Simulation summary

revTPSS gives kieserite-type FeSO4·H2O a length of lattice vector a of 6.946 Å, a b of 7.839 Å, a cell length c of 7.677 Å and an angle β between lattice vectors a and c of 115.36 degrees. Experimentally, FeSO4·H2O (C2/c) has a = 7.086, b = 7.554, c = 7.78 Å (monoclinic kieserite type (alpha), single crystal, 293 K, C2/c setting, single-crystal XRD, on the paper's own axes).